DFT results

Within DFT-r2SCAN, TaSr$_{2}$Li$_{3}$N$_{4}$ [Pnnm, no. 58] is found to have an upper limit of the phonon spectrum of 826 cm⁻¹, a phonon band centre of 346 cm⁻¹, a Debye temperature from the first moment of the phonon density of states of 663 K, a largest gap in the vibrational density of states (VDOS) of 64 cm⁻¹, a zero-point energy of 64.3 meV per atom and a mass-specific isochoric heat capacity at 298 K of 0.446 kJ/(kg K). GeIrS [P2$_{1}$/c, no. 14] was studied in DFT-r2SCAN, where its upper limit of the phonon spectrum equals 371 cm⁻¹, its phonon band centre equals 228 cm⁻¹, its Debye temperature from the first moment of the phonon density of states equals 438 K, its largest gap in the vibrational density of states (VDOS) equals 8 cm⁻¹, its zero-point energy equals 42.5 meV per atom and its mass-specific isochoric heat capacity at 298 K equals 0.225 kJ/(kg K). Within r2SCAN+U, CuCrO2 [P63/mmc] is found to have an upper limit of the phonon spectrum of 753 cm⁻¹, a phonon band centre of 377 cm⁻¹, a Debye temperature from the first moment of the phonon density of states of 724 K, a largest gap in the vibrational density of states (VDOS) of 11 cm⁻¹, a zero-point energy of 70.2 meV per atom and a mass-specific isochoric heat capacity at 298 K of 0.501 kJ/(kg K). RuLi$_{4}$H$_{6}$ [R$\bar{3}$c, no. 167] was studied in DFT-r2SCAN, where its upper limit of the phonon spectrum equals 1846 cm⁻¹, its phonon band centre equals 697 cm⁻¹, its Debye temperature from the first moment of the phonon density of states equals 1336 K, its largest gap in the vibrational density of states (VDOS) equals 588 cm⁻¹, its zero-point energy equals 129.5 meV per atom and its mass-specific isochoric heat capacity at 298 K equals 1.09 kJ/(kg K). Within r2SCAN+rVV10, BiSbTe$_{3}$ [P2/m, no. 10] is found to have an upper limit of the phonon spectrum of 162 cm⁻¹, a phonon band centre of 84 cm⁻¹, a Debye temperature from the first moment of the phonon density of states of 162 K, a largest gap in the vibrational density of states (VDOS) of 0 cm⁻¹, a zero-point energy of 15.7 meV per atom and a mass-specific isochoric heat capacity at 298 K of 0.172 kJ/(kg K). Within DFT-r2SCAN, AlGaCu$_{2}$S$_{4}$ [I$\bar{4}$, no. 82] is found to have an upper limit of the phonon spectrum of 469 cm⁻¹, a highest longitudinal-optic mode frequency at the Brillouin zone centre of 469 cm⁻¹, a phonon band centre of 235 cm⁻¹, a Debye temperature from the first moment of the phonon density of states of 450 K, a largest gap in the vibrational density of states (VDOS) of 48 cm⁻¹ and a zero-point energy of 43.7 meV per atom. Within DFT-r2SCAN, wadeite-type TiRb$_{2}$Si$_{3}$O$_{9}$ is found to have an upper limit of the phonon spectrum of 1168 cm⁻¹, a phonon band centre of 447 cm⁻¹, a Debye temperature from the first moment of the phonon density of states of 858 K, a largest gap in the vibrational density of states (VDOS) of 143 cm⁻¹, a zero-point energy of 83.1 meV per atom and a mass-specific isochoric heat capacity at 298 K of 0.572 kJ/(kg K). HoLiGe [P$\bar{6}$2m, no. 189] was studied in DFT-r2SCAN (remark: may be too low, without LO-TO splitting), where its upper limit of the phonon spectrum equals 415 cm⁻¹. RhY$_{2}$Si$_{2}$ [C2/m, no. 12] was studied in DFT-r2SCAN, where its upper limit of the phonon spectrum equals 375 cm⁻¹, its phonon band centre equals 198 cm⁻¹, its Debye temperature from the first moment of the phonon density of states equals 381 K, its largest gap in the vibrational density of states (VDOS) equals 47 cm⁻¹, its zero-point energy equals 36.9 meV per atom and its mass-specific isochoric heat capacity at 298 K equals 0.340 kJ/(kg K). Within DFT-r2SCAN, AlNiGd$_{3}$S$_{7}$ [P6$_{3}$, no. 173] is found to have an upper limit of the phonon spectrum of 494 cm⁻¹, a highest longitudinal-optic mode frequency at the Brillouin zone centre of 493 cm⁻¹, a phonon band centre of 207 cm⁻¹, a Debye temperature from the first moment of the phonon density of states of 397 K, a largest gap in the vibrational density of states (VDOS) of 71 cm⁻¹ and a zero-point energy of 38.5 meV per atom. Cd$_{3}$Mg$_{2}$Se$_{5}$ [I$\bar{4}$m2, no. 119] was studied in r2SCAN+rVV10, where its upper limit of the phonon spectrum equals 320 cm⁻¹, its phonon band centre equals 151 cm⁻¹, its Debye temperature from the first moment of the phonon density of states equals 291 K, its largest gap in the vibrational density of states (VDOS) equals 57 cm⁻¹, its zero-point energy equals 28.2 meV per atom and its mass-specific isochoric heat capacity at 298 K equals 0.302 kJ/(kg K). NiF$_{3}$ [R$\bar{3}$, no. 148] was studied in r2SCAN+U, where its upper limit of the phonon spectrum equals 671 cm⁻¹, its highest longitudinal-optic mode frequency at the Brillouin zone centre equals 671 cm⁻¹, its phonon band centre equals 336 cm⁻¹, its Debye temperature from the first moment of the phonon density of states equals 644 K, its largest gap in the vibrational density of states (VDOS) equals 93 cm⁻¹ and its zero-point energy equals 62.4 meV per atom. Within r2SCAN+rVV10, CH$_{3}$NH$_{3}$AsO$_{2}$·H$_{2}$O [P2$_{1}$, no. 4] is found to have an upper limit of the phonon spectrum of 3385 cm⁻¹, a highest longitudinal-optic mode frequency at the Brillouin zone centre of 3385 cm⁻¹, a phonon band centre of 1174 cm⁻¹, a Debye temperature from the first moment of the phonon density of states of 2253 K, a largest gap in the vibrational density of states (VDOS) of 1083 cm⁻¹ and a zero-point energy of 218.4 meV per atom. cubic Laves phase Ni$_{2}$Ca was studied in DFT-r2SCAN, where its upper limit of the phonon spectrum equals 259 cm⁻¹, its phonon band centre equals 171 cm⁻¹, its Debye temperature from the first moment of the phonon density of states equals 328 K, its largest gap in the vibrational density of states (VDOS) equals 0 cm⁻¹, its zero-point energy equals 31.8 meV per atom and its mass-specific isochoric heat capacity at 298 K equals 0.447 kJ/(kg K). ThK$_{2}$SeS$_{2}$ [C2/m, no. 12] was studied in r2SCAN+rVV10, where its upper limit of the phonon spectrum equals 304 cm⁻¹, its highest longitudinal-optic mode frequency at the Brillouin zone centre equals 304 cm⁻¹, its phonon band centre equals 146 cm⁻¹, its Debye temperature from the first moment of the phonon density of states equals 281 K, its largest gap in the vibrational density of states (VDOS) equals 0 cm⁻¹ and its zero-point energy equals 27.2 meV per atom. Within r2SCAN+U, Co$_{6}$Ba$_{4}$F$_{19}$ [C2, no. 5] is found to have an upper limit of the phonon spectrum of 465 cm⁻¹, a highest longitudinal-optic mode frequency at the Brillouin zone centre of 460 cm⁻¹, a phonon band centre of 228 cm⁻¹, a Debye temperature from the first moment of the phonon density of states of 438 K, a largest gap in the vibrational density of states (VDOS) of 0 cm⁻¹ and a zero-point energy of 42.5 meV per atom. Within DFT-r2SCAN, LiTi2(PO4)3 [R-3c] is found to have an upper limit of the phonon spectrum of 1254 cm⁻¹, a highest longitudinal-optic mode frequency at the Brillouin zone centre of 1254 cm⁻¹, a phonon band centre of 492 cm⁻¹, a Debye temperature from the first moment of the phonon density of states of 944 K, a largest gap in the vibrational density of states (VDOS) of 285 cm⁻¹ and a zero-point energy of 91.6 meV per atom. HfLa$_{3}$Sb$_{5}$ [P6$_{3}$/mcm, no. 193] was studied in r2SCAN+rVV10, where its upper limit of the phonon spectrum equals 172 cm⁻¹, its phonon band centre equals 107 cm⁻¹, its Debye temperature from the first moment of the phonon density of states equals 206 K, its largest gap in the vibrational density of states (VDOS) equals 0 cm⁻¹, its zero-point energy equals 20.0 meV per atom and its mass-specific isochoric heat capacity at 298 K equals 0.182 kJ/(kg K). In experiments on it, the Debye temperature is 232 K (calorimetric, relaxation calorimetry). MgCaSrAsP [Cmc2$_{1}$, no. 36] was studied in r2SCAN+rVV10, where its upper limit of the phonon spectrum equals 343 cm⁻¹, its highest longitudinal-optic mode frequency at the Brillouin zone centre equals 343 cm⁻¹, its phonon band centre equals 182 cm⁻¹, its Debye temperature from the first moment of the phonon density of states equals 348 K, its largest gap in the vibrational density of states (VDOS) equals 0 cm⁻¹ and its zero-point energy equals 33.8 meV per atom. Within DFT-r2SCAN, Mg2AlTaN4 [Pmn21] is found to have an upper limit of the phonon spectrum of 876 cm⁻¹, a highest longitudinal-optic mode frequency at the Brillouin zone centre of 876 cm⁻¹, a phonon band centre of 441 cm⁻¹, a Debye temperature from the first moment of the phonon density of states of 847 K, a largest gap in the vibrational density of states (VDOS) of 22 cm⁻¹ and a zero-point energy of 82.1 meV per atom. NiAg$_{3}$F$_{7}$ [C2/m, no. 12] was studied in r2SCAN+U (remark: has imaginary modes; may be too low, without LO-TO splitting), where its upper limit of the phonon spectrum equals 507 cm⁻¹. Within DFT-r2SCAN, AlLi$_{3}$H$_{6}$ [R$\bar{3}$, no. 148] is found to have an upper limit of the phonon spectrum of 1665 cm⁻¹, a phonon band centre of 745 cm⁻¹, a Debye temperature from the first moment of the phonon density of states of 1429 K, a largest gap in the vibrational density of states (VDOS) of 214 cm⁻¹, a zero-point energy of 138.5 meV per atom and a mass-specific isochoric heat capacity at 298 K of 2.21 kJ/(kg K). Within DFT-r2SCAN, HgCu$_{2}$GeTe$_{2}$S$_{2}$ [Fmm2, no. 42] (remark: may be too low, without LO-TO splitting) is found to have an upper limit of the phonon spectrum of 328 cm⁻¹. Al$_{2}$KBr$_{7}$ [P2$_{1}$/c, no. 14] was studied in r2SCAN+rVV10, where its upper limit of the phonon spectrum equals 459 cm⁻¹, its phonon band centre equals 146 cm⁻¹, its Debye temperature from the first moment of the phonon density of states equals 280 K, its largest gap in the vibrational density of states (VDOS) equals 75 cm⁻¹, its zero-point energy equals 27.1 meV per atom and its mass-specific isochoric heat capacity at 298 K equals 0.357 kJ/(kg K).